DFT results

With PBE, we obtain for an isolated sheet of CuBr (copper monobromide) (in the CuI lattice) (remark: without LO-TO splitting) a maximum zone-center phonon frequency (no LO-TO splitting) of 169 cm⁻¹. With PBE, we obtain for cuprite red copper oxide (remark: without LO-TO splitting) a maximum zone-center phonon frequency (no LO-TO splitting) of 609 cm⁻¹. Measurements on it find a highest zone-centre phonon of 79 meV, or 637 cm⁻¹ (Γ4- (Γ15-) mode). Calculations on WS3 (Pm-3m) (+1.5% biaxial strain in the (001) plane) with PBEsol (remark: without LO-TO splitting) yield a maximum zone-center phonon frequency (no LO-TO splitting) of 384 cm⁻¹. With PET-OMAD-S (machine-learned potential), we obtain for orthorhombic Ti-Mo compound TiMo (Cmmm) (remark: without LO-TO splitting) a maximum zone-center phonon frequency (no LO-TO splitting) of 235 cm⁻¹. Calculations on cubic Ru-Fe-Pb compound Ru2FePb (Fm-3m) with PBEsol (remark: without LO-TO splitting) yield a maximum zone-center phonon frequency (no LO-TO splitting) of 194 cm⁻¹. With MACE-MPA-0 (machine-learned potential), we obtain for Au3Ag2Cu2Al2 (P3m1) (remark: without LO-TO splitting) a maximum zone-center phonon frequency (no LO-TO splitting) of 225 cm⁻¹. With LDA, we obtain for ε-indium(II) selenide ((0001) biaxial strain, ε = -0.8%) (remark: without LO-TO splitting) a maximum zone-center phonon frequency (no LO-TO splitting) of 234 cm⁻¹. Experiment gives unstrained InSe (P-6m2) a highest zone-centre phonon of 226 cm⁻¹ (Raman scattering). With PBEsol, we obtain for spinel Sn3N4 (Fd-3m) (remark: without LO-TO splitting) a maximum zone-center phonon frequency (no LO-TO splitting) of 717 cm⁻¹. Calculations on hexagonal germanium(IV) oxide (at 4.5 gigapascals) with PET-OMat-S (machine-learned potential) (remark: without LO-TO splitting) yield a maximum zone-center phonon frequency (no LO-TO splitting) of 878 cm⁻¹. In experiments on GeO2 (P3121) at ambient pressure, the highest zone-centre phonon is 960 cm⁻¹ (Raman). Calculations on rhombohedral Ti-Ta-Co compound Ti3TaCo8 (R3m) with PET-OMat-S (machine-learned potential) (remark: without LO-TO splitting) yield a maximum zone-center phonon frequency (no LO-TO splitting) of 362 cm⁻¹. Calculations on TiAl (P-6m2) (-0.8% biaxial strain in the (11-20) plane) with PET-OMat-S (machine-learned potential) (remark: without LO-TO splitting) yield a maximum zone-center phonon frequency (no LO-TO splitting) of 340 cm⁻¹. Calculations on trigonal InAl4PN6 (P3m1) with PET-OMat-S (machine-learned potential) (remark: without LO-TO splitting) yield a maximum zone-center phonon frequency (no LO-TO splitting) of 783 cm⁻¹.